First-principles data

| formula | symmetry | measured | method | shear modulus [GPa] | Young's modulus [GPa] |
|---|---|---|---|---|---|
| HgGeTe | P3m1, no. 156 | - | r2SCAN+rVV10 | 13 | 34 |
| Hf5ZnSb3 | P63/mcm, no. 193 | - | r2SCAN+rVV10 | 78 | 196 |
| BaLa2Cu2O6 | I4/mmm, no. 139 | - | r2SCAN+U | 65 | 167 |
| RbSeO2F | Pnma, no. 62 | - | r2SCAN meta-GGA | 9 | 23 |
| CuFe2(PO4)3 | P-1, no. 2 | - | r2SCAN+U | 55 | 143 |
| Rb2Sn(OH)6 (rubidium hexahydroxostannate) | R-3, no. 148 | - | r2SCAN+rVV10 | 15 | 41 |
| Sc6Te2Se | C2/m, no. 12 | - | r2SCAN meta-GGA | 43 | 108 |
| YbGa2 | P63/mmc | - | r2SCAN meta-GGA | 51 | 120 |
| alpha-cristobalite SiO2 | P41212 | shear modulus 39.1 GPa (single crystal, Brillouin scattering), Young's modulus 65.2 GPa (Hill average of Brillouin-scattering elastic constants) | r2SCAN+rVV10 | 42 | 71 |
| TlPdF6 | P-1, no. 2 | - | r2SCAN+rVV10 | 18 | 48 |
| NaBaSi | Cmcm, no. 63 | - | r2SCAN+rVV10 | 15 | 35 |
| Ge3P4 | P-43m, no. 215 | - | r2SCAN meta-GGA | 48 | 116 |
| Pt5Se4 | P21/c, no. 14 | - | r2SCAN meta-GGA | 54 | 144 |
| CuGaSnS4 | Imma, no. 74 | - | r2SCAN+rVV10 | 40 | 103 |
| CaPb3 | Pm-3m, no. 221 | - | r2SCAN meta-GGA | 19 | 50 |
| Ti5VFe4 | P4/mmm, no. 123 | - | r2SCAN meta-GGA | 99 | 249 |